First-principles data

strontium hexaboride (SrB₆) in Pm-3m
functional: vdW-DF3-opt2
formation energy per atom: -0.47 eV per atom
expt.: formation enthalpy -50.4 kcal/mol (298 K)

BST50 (BaSrTi₂O₆) in Fm-3m, at the r2SCAN geometry
functional: CAM-B3LYP
calculated minimum vertical gap between the valence and conduction bands: 6.34 eV
expt.: BaSrTi2O6 (alloy, Pm-3m): smallest direct gap 3.96 eV (film, optical transmittance)

indium(I) bromide (InBr) in Cmcm
functional: PBE+D3
lattice parameter a: 4.513 Å
lattice parameter b: 12.220 Å
c-axis lattice parameter: 4.576 Å
expt.: a = 4.46, b = 12.39, c = 4.73 Å (diffraction, on the paper's own axes)

orthorhombic Fe₇C₃ in Pnma
functional: r²SCAN+D3
rigidity modulus μ of the isotropic aggregate: 95.4 GPa
Young's modulus (isotropic average): 255 GPa
effective isotropic Poisson ratio: 0.335
single-crystal elastic constant C11: 377 GPa
single-crystal elastic constant C12: 181 GPa
single-crystal elastic constant C13: 184 GPa

SmNbO4 in C2/c
functional: B3LYP
remark: of the electrons alone, at long wavelengths
real part of the refractive index: 2.01
optical anisotropy Δn: 0.0614

Heusler Co₂TiAl in Fm-3m
functional: HSE06+D3
lattice parameter a: 5.775 Å
expt.: a = 5.848 Å (298 K)

pentaniobium trisilicide (Nb₅Si₃) in I4/mcm
functional: SCAN
formation energy per atom: -0.71 eV per atom
expt.: formation enthalpy -451.9 kJ/mol (tetragonal, 298 K)

LuMnO3 in P63cm
functional: AM05
μ_spin(Mn): 3.01 Bohr magnetons
expt.: ordered moment 3.7 μB (hexagonal YMnO3 type, for Mn, neutron diffraction)